Calculations on Li4Si3O8 (P-4) with DFT-HSE06 yield a calculated band gap of 7.04 eV.
Calculations on zircon-type ScVO4 (I41/amd) (temperature: 1200) with PET-MAD corrected by r²SCAN, by classical dynamics at 300 K yield a linear expansion coefficient α at room temperature from MD with a DFT-corrected force field of 8.2 10⁻⁶/K.
Calculations on MgNb2N4 (Cc) (compare: mixture) with RPBE against the same mixture yield a RPBE energy relative to the mixture of competing phases of 12 meV per atom.
With DFT-r2SCAN, we obtain for CsKP4O11 (C2) a ΔH_f of -2.26 eV per atom.
Calculations on Mg3HgTl2 (P6_3/mmc) with DFT-r2SCAN yield an atomic volume of 23.6 A^3/atom.
With DFT-r2SCAN, we obtain for KCr4O8 (I4/m) a magnetic moment of 0.69 μ_B/atom. Measurements on it find a saturation moment per atom of 0.68 μB.
Calculations on rhombohedral FeF3 with r²SCANh yield a calculated band gap of 4.65 eV.
With r²SCAN+U, we obtain for MnNb2O6 (P42/mnm) a min(donor d weight at VB edge, acceptor d weight at CB edge) of 51 %.
Calculations on Pb3Bi2Te6 (R-3m) with r²SCAN+rVV10 yield a mass density of 7.90 g/cm3, a formation energy with respect to competing phases of 4 meV per atom and an atomisation energy per atom of 3.06 eV per atom.
With DFT-r2SCAN, we obtain for Lu3Pt4Si4 (Immm) a ΔH_f of -1.15 eV per atom.
Calculations on Ca2NiH5 (Pmn21) with DFT-r2SCAN yield a magnetic moment of 0.00 μ_B/atom.
With DFT-PBE, we obtain for Ta2MoB2 (P4/mbm) a mass density of 13.01 g/cm3, a formation energy with respect to competing phases of -52 meV per atom, an atomisation energy per atom of 7.73 eV per atom and a density of states at the Fermi level of 0.23 per eV per atom.
With r²SCAN+rVV10, we obtain for CdZnCl4 (Pc) a magnetic moment of 0.00 μ_B/atom.
With DFT-r2SCAN, we obtain for K2W3Mo3Se6 (P-6) an average sound velocity v_m of 1.64 km/s, a highest acoustic velocity v_max over all propagation directions of 5.97 km/s, a minimum sound velocity over all directions of 1.18 km/s, a polycrystalline specific acoustic impedance ρv_L of 21.1 MRayl and a κ_min (Cahill, 300 K) of 0.43 W/(m·K).
Calculations on BiAs2Te3I3 (R3) with r²SCAN+rVV10 yield an atomic volume of 34.4 A^3/atom.
With r²SCAN+rVV10, we obtain for Tl3CdSbO5 (P-1) a mass density of 8.72 g/cm3 and an atomisation energy per atom of 3.72 eV per atom.
With DFT-r2SCAN, we obtain for Tl2SnS3 (P-1) an atomic volume of 27.7 A^3/atom. In experiments on Tl2SnS3 (C2/m), the volume is 27.15 Å³/atom (diffraction).
Calculations on CuV2O4 (C2/m) with DFT-r2SCAN yield a calculated band gap of 0.06 eV.
Calculations on beta-Ge3N4 (P63/m) with DFT-HSE06 yield a ΔH_f of -0.09 eV per atom. Measurements on Ge3N4 (phase not stated) find a formation enthalpy of -0.099 eV/atom (298 K).
Calculations on NaFe2Ge2 (I4/mmm) with DFT-PBE yield a maximum local magnetic moment of 1.75 μB, a J_s of 0.46 T, an abs(P(E_F)) of 37 % and an energy change from FM to the most stable non-FM ordering of 23 meV per magnetic atom.
With r²SCAN+U, we obtain for Co3PdF12 (P-1) a maximum local magnetic moment of 3.10 μB, a J_s of 0.18 T and an energy change from FM to the most stable non-FM ordering of -75 meV per magnetic atom.
With DFT-PBE, we obtain for K2NiP2 (Cmcm) a calculated band gap of 0.61 eV.
Calculations on Au2ZnAl (P4/mmm) with DFT-PBE yield a calculated band gap of 0.00 eV.
Calculations on alpha-NaMnO2 with DFT-HSE06 yield an atomic volume of 10.8 A^3/atom. In experiments on it, the volume is 10.70 Å³/atom (diffraction).
Calculations on ScTiIn2 (P4/mmm) with DFT-r2SCAN yield a maximum local magnetic moment of 1.06 μB, a J_s of 0.07 T, an abs(P(E_F)) of 17 % and an energy change from FM to the most stable non-FM ordering of -9 meV per magnetic atom.
Calculations on La3RuC4 (Immm) with DFT-PBE yield an atomic volume of 16.3 A^3/atom.
Calculations on ThMn2Si2 (I4/mmm) with r²SCAN+rVV10 yield a mass density of 7.57 g/cm3, a formation energy with respect to competing phases of -106 meV per atom, an atomisation energy per atom of 5.23 eV per atom and a density of states at the Fermi level of 0.37 per eV per atom.
With r²SCAN+rVV10, we obtain for BiOsSe (P2_1/c) a K_0 of 137 GPa.
With r²SCAN+U, we obtain for HgCoF5 (C2/c) an atomic volume of 14.1 A^3/atom.
With r²SCAN+rVV10, we obtain for Cs2NiP2 (Cmcm) a ΔH_f of -0.61 eV per atom.
Calculations on Pd8In (I4/mmm) with DFT-PBE yield a magnetic moment of 0.00 μ_B/atom.
With HSEsol, we obtain for vacancy-ordered double perovskite Cs2PtI6 a calculated band gap of 1.25 eV. In experiments on it, the optical gap is 1.3 eV (powder, UV-vis-NIR with integrating sphere).